TaZrCN [R3m]; WC; DOS within ~0.2 eV of EF 0.297 states/eV per atom; mean Fermi speed 7.610 10⁵ m/s
PbZrO3 [Amm2], +1% biaxial strain in the (001) plane; HSE06@PBE; computed Eg^dir 3.946 eV
AgCuFeO₂ [Pnma]; PBE+U; largest atomic spin magnetic moment 3.960 μ_B
NiO, sheet, on the lattice of SnO; DFT-PBEsol (remark: doubtful); DOS within ~0.4 eV of EF 1.055 states/eV per atom; spin polarization near EF -30.44 %; largest atomic spin magnetic moment 0.570 μ_B
spinel V₃O₄; DFT-PBEsol; a 8.301 Å; density 5.035 g cm⁻³; average distance from each atom to its closest neighbor 1.915 Å; distance from V to its farthest first-shell neighbor 2.037 Å
Cd₄S₃Se [P3m1]; DFT-PBEsol (remark: doubtful); mean clamped-ion dielectric constant 6.723; static refractive index n(0) averaged over directions 2.593; vs measured: CdSe0.25S0.75 (alloy, P63mc): refractive index = 2.32 (film, transmission)
β1-V₂H; DFT-PBEsol; V/N 9.3 A^3/atom
In3GaSe2S2 [R3m], -1% biaxial strain in the (0001) plane; PBE+D3(BJ); a 3.847 Å; c 48.86 Å; density 5.061 g cm⁻³; average distance from each atom to its closest neighbor 2.544 Å; shortest In–neighbor distance in the first coordination shell 2.528 Å; distance from In to its farthest first-shell neighbor 2.787 Å
SrCu₂As₂ [P3̄m1], -2.4% (0001) biaxial strain; DFT-r2SCAN; out-of-plane strain normal to (0001) 2.448 %
LaN₃O₉ [C222₁]; PBE0@PBE; computed Eg^dir 3.188 eV
ZrVMn [Imma], +0.75% uniaxial strain along [010]; MACE-MPA-0 (machine-learned potential); E_strain 0.414 meV atom⁻¹; uniaxial stress (+ tensile, − compressive) 1.170 GPa
Sr₂AlTaO₆ [C2/m]; HSE06@PBE; computed Eg^dir 5.518 eV
BaSrHf₂O₆ [P4/mmm], ε = +2% along [110], all other strain components zero; GLLB-SC (remark: doubtful); directionally averaged hole effective mass (harmonic mean) 1.393 m_e
SbIn2Bi3 [P-6m2], +3% biaxial strain in the (10-10) plane; DFT-PBE; c 12.42 Å; density 8.258 g cm⁻³; average distance from each atom to its closest neighbor 3.172 Å; shortest Sb–neighbor distance in the first coordination shell 3.172 Å; distance from Sb to its farthest first-shell neighbor 3.227 Å; out-of-plane strain normal to (101̄0) -4.592 %
GeSb₂S₄ [R3m], +1.5% (0001) biaxial strain; rev-vdW-DF2 (remark: doubtful: the gap is so narrow that the bands may be inverted); average electron effective mass 0.38 m_e
Mg₂ZrO₄ [Imma], +1% strain applied along the [010] axis; DFT-PBEsol; a 6.044 Å; lattice constant b 6.369 Å; c 8.604 Å; density 4.087 g cm⁻³; average distance from each atom to its closest neighbor 2.039 Å; shortest O–neighbor distance in the first coordination shell 2.016 Å
ferberite (FeWO4) [P2/c], -1% uniaxial strain along [001]; DFT-PBEsol; DOS within ~0.4 eV of EF 0.460 states/eV per atom; spin polarization near EF -99.54 %; largest atomic spin magnetic moment 3.538 μ_B; E_strain 0.771 meV atom⁻¹; uniaxial stress (+ tensile, − compressive) -2.174 GPa; vs measured: unstrained FeWO4 (P2/c): ordered moment = 4.75 μB (for Fe, 30 K, neutron powder diffraction)
HfZrBr₃Cl₃ [P31m], at 1.5 GPa; PBE+D3(BJ) (remark: doubtful: the average over energy may be far from the value at the Fermi level itself, and can even change the other way); DOS within ~0.2 eV of EF 0.306 states/eV per atom
WMoO₄ [P3̄m1]; PET-MAD-S 1.6+D3(BJ) (machine-learned potential); C44 9.57 GPa; polycrystalline Poisson's ratio ν (Hill average) 0.229
defect chalcopyrite HgGa₂Se₄ [I4̄], +1% (001) biaxial strain; DFT-PBEsol; directionally averaged hole effective mass (harmonic mean) 0.217 m_e; E_strain 0.514 meV atom⁻¹; half-trace of the in-plane stress tensor (compression negative) 0.387 GPa
ZrTi7N8 [C2/m], +1% biaxial strain in the (001) plane; PET-OMat-S (machine-learned potential); V/N 10.1 A^3/atom
cubic Na₂WO₄, at 5 GPa; DFT-PBE; a 9.010 Å; density 5.337 g cm⁻³; average distance from each atom to its closest neighbor 1.954 Å; shortest Na–neighbor distance in the first coordination shell 2.344 Å; distance from Na to its farthest first-shell neighbor 2.344 Å; volumetric change -7.586 %; vs measured: Na2WO4 (Fd-3m) at ambient pressure: a = 9.13 Å (298 K, time-of-flight neutron powder diffraction)
perovskite KTaO₃, +0.8% (111) biaxial strain; DFT-PBEsol; V/N 12.8 A^3/atom; vs measured: unstrained KTaO3 (Pm-3m): volume = 12.69 Å³/atom (298 K, diffraction)
HfSnSi2O8 [I-4m2], -1.5% uniaxial strain along [001]; DFT-PBEsol; V/N 10.8 A^3/atom
IrRh₂Al₃ [Cmmm]; DFT-PBE; formation energy -1.04 eV atom⁻¹
SnGeSi₁₄ [P4̄2m]; PBE0; computed Eg^dir 1.542 eV
Al₂PAs [P3m1]; DFT-r2SCAN; min. optical phonon freq. at Γ (imag. as negative) 52.65 1/cm; mean clamped-ion dielectric constant 7.759; static refractive index n(0) averaged over directions 2.785; double refraction (ne − no) 0.000
hexagonal LiO, +1% strain applied along the [112̄0] axis; HSE06@PBE; computed Eg^dir 4.438 eV; vs measured: unstrained LiO (P63/mmc): optical gap = 3.0 eV (powder, 295 K, UV/Vis diffuse reflectance)
cubic Laves phase YAl₂; PET-OMAD-S (machine-learned potential); V/N 19.8 A^3/atom
BiSb [Fm3̄m]; MS2 (remark: doubtful); DOS within ~0.2 eV of EF 0.246 states/eV per atom
KHgI₃ [Pm3̄m]; WC; DOS within ~0.2 eV of EF 0.368 states/eV per atom
Nb₂TiVSi₄ [Pmm2], -1.2% strain applied along the [100] axis; DFT-PBEsol; distance from V to its farthest first-shell neighbor 2.849 Å; average lateral strain 0.591 %